r²SCAN+D4 predicts that HgZn2Se3 [Cc] has a volume per atom of 24.5 Å³ per atom. r²SCAN+rVV10 gives tetragonal PbS2 (lead(IV) sulfide) [I4/mcm] a volume per atom of 23.4 Å³ per atom. r2SCAN meta-GGA predicts that rhombohedral Mg8O9 [R-3m] has a volume per atom of 9.5 Å³ per atom. r²SCAN+rVV10 predicts that tetragonal Ge2Ni2U [I4/mmm] has a volume per atom of 15.9 Å³ per atom. When it is measured, the volume is 15.96 Å³/atom (diffraction). r2SCAN meta-GGA gives monoclinic CaTe4Y2 [P2/m] a volume per atom of 34.9 Å³ per atom. r²SCAN+rVV10 predicts that orthorhombic In2IrSm [Cmcm] has a volume per atom of 22.0 Å³ per atom. DFT (PBEsol) predicts that hexagonal Te26VZr27 [P-6m2] has a volume per atom of 23.2 Å³ per atom. HSE06 hybrid DFT predicts that rhombohedral Ga2O6Sr3 [R-3m] has a volume per atom of 16.2 Å³ per atom. HSE06 hybrid DFT gives tetragonal AgGaHg2S4 [I-42m] a volume per atom of 23.8 Å³ per atom. r²SCAN+U+rVV10 predicts that wolframite nickel tungstate has a volume per atom of 10.6 Å³ per atom. Measurements on it find a volume of 10.65 Å³/atom (diffraction). r²SCAN+rVV10 predicts that hexagonal In4Mg6Sr [P-6m2] has a volume per atom of 25.1 Å³ per atom. DFT (PBEsol) gives RhPd2 [I4/mmm] a volume per atom of 14.2 Å³ per atom. r²SCAN+rVV10 gives tetragonal RbS4Y [P4/nbm] a volume per atom of 23.9 Å³ per atom. r2SCAN meta-GGA predicts that Li2AgIn [F-43m] has a volume per atom of 17.5 Å³ per atom. When Li2AgIn (F-43m) is measured, the volume is 17.74 Å³/atom (diffraction). r²SCAN+rVV10 predicts that InSnBr3 [R3c] has a volume per atom of 33.8 Å³ per atom. r2SCAN meta-GGA gives D022-TiGa3 [I4/mmm] a volume per atom of 15.4 Å³ per atom. Experiment gives TiGa3 (I4/mmm) a volume of 15.67 Å³/atom (diffraction). DFT (PBEsol) gives Hf2Al4C5 [R-3m] a volume per atom of 11.7 Å³ per atom. r²SCAN+U predicts that cubic Fe2GeO4 (iron orthogermanate) [Fd-3m] has a volume per atom of 10.7 Å³ per atom. As measured, it has a volume of 10.63 Å³/atom (diffraction). r2SCAN meta-GGA gives monoclinic InS4Sc2 [C2/m] a volume per atom of 22.7 Å³ per atom. r2SCAN meta-GGA predicts that orthorhombic Ag2GeSTe2 [Cmc21] has a volume per atom of 28.0 Å³ per atom. r²SCAN+rVV10 predicts that rhombohedral Br6Li2Mo [R-3] has a volume per atom of 25.1 Å³ per atom. DFT (PBEsol) predicts that HfVGe [I4/mmm] has a volume per atom of 16.1 Å³ per atom. r²SCAN+rVV10 predicts that laitakarite (Bi4Se3) [R-3m] has a volume per atom of 30.6 Å³ per atom. As measured, Bi4Se3 (R-3m) has a volume of 30.08 Å³/atom (diffraction). r2SCAN meta-GGA gives orthorhombic Er2Ge3Zn [Pnma] a volume per atom of 20.2 Å³ per atom.